Computed values

orthorhombic KLi₂F₃ (space group Immm) by DFT-r2SCAN -> magnetic moment per atom 0.00 μB per atom
tetragonal sodium ferrite (NaFeO₂) (space group I4̄2d) by r2SCAN+U -> formation enthalpy -1.78 eV atom⁻¹ [measured: Na2Fe2O4 (phase not stated): formation enthalpy -1330.5 kJ/mol (298 K)]
cubic Rh₂NiSn (space group Fm3̄m) by DFT-r2SCAN -> misfit strain for the best symmetry-preserving match to Si(001) 11.3 %, minimal coincident interface area (MCIA) with Si(001) at 2% tolerance 74 Å², lattice mismatch strain with Si(001) for the best simple match that retains symmetry 11.3 %, lattice mismatch strain with Si(001) at the best simple match 11.3 %
cubic lithium antimonide (Li₃Sb) (space group Fm3̄m) by DFT-HSE06 -> computed smallest direct band-gap energy Eg,dir 3.03 eV [measured: Li3Sb (Fm-3m): smallest direct gap 3.1 eV (film, optical)]
cubic Sr₃NiO₄ (space group Pm3̄m) by DFT-r2SCAN -> density 5.18 g/cm^3, E_hull (compound itself excluded from the hull) 277 meV per atom, cohesive energy per atom 4.94 eV atom⁻¹
cubic lithium chloride (LiCl) (space group F4̄3m) by DFT-r2SCAN -> density 1.72 g/cm^3, E_hull (compound itself excluded from the hull) 6 meV per atom, cohesive energy per atom 3.50 eV atom⁻¹ [measured: LiCl (NaCl type, Fm-3m): cohesive energy 3.58 eV per atom; LiCl (rock-salt, Fm-3m): density 2.068 g/cm³ (298 K)]
tetragonal Mn₆Co₄Ga₂Al₃ (space group I4/mmm) by DFT-r2SCAN -> formation enthalpy -0.26 eV atom⁻¹
tetragonal Mn₄Ru₂PbTe₂ (space group I4/mmm) by DFT-r2SCAN -> density 8.15 g/cm^3, cohesive energy per atom 3.84 eV atom⁻¹, electronic DOS g(EF) 0.625 per eV per atom
tetragonal Li₃Co₅Fe₂Se₁₀ (space group P4̄m2) by DFT-r2SCAN -> formation enthalpy -0.54 eV atom⁻¹
monoclinic potassium dithioferrate (KFeS₂) (space group C2/c) by DFT-r2SCAN -> minimal coincident interface area (MCIA) with Ni(001) at 2% tolerance 109 Å², lattice mismatch strain with Ni(001) at the best simple match 24.4 %
orthorhombic Cr₄O (space group C222) by DFT-r2SCAN -> maximum atomic magnetic moment μ_max 2.69 μB, μ0M 0.00 T, spin polarization ratio at the Fermi energy (absolute value) 0.0 %
tetragonal BaSr₂GaO₄F (space group I4/mcm) by DFT-r2SCAN -> density 5.68 g/cm^3, E_hull (compound itself excluded from the hull) -45 meV per atom, cohesive energy per atom 5.35 eV atom⁻¹
orthorhombic Mn₂AsP (space group Pmma) by DFT-r2SCAN -> density 5.56 g/cm^3, cohesive energy per atom 3.64 eV atom⁻¹, electronic DOS g(EF) 0.425 per eV per atom
Cr3MoO6 (space group R-3) by r2SCAN+U -> misfit strain for the best symmetry-preserving match to Ni(111) 2.0 %, minimal coincident interface area (MCIA) with Ni(111) at 2% tolerance 68 Å², lattice mismatch strain with Ni(111) for the best simple match that retains symmetry 2.0 %, lattice mismatch strain with Ni(111) at the best simple match 2.0 %
tetragonal Mg₂NiCo₂Se₅ (space group P4̄m2) by DFT-r2SCAN -> volume 23.0 Å3/atom
tetragonal BaCrS₂ (space group P4/nmm) by r2SCANh -> computed smallest direct band-gap energy Eg,dir 0.77 eV, density 4.28 g/cm^3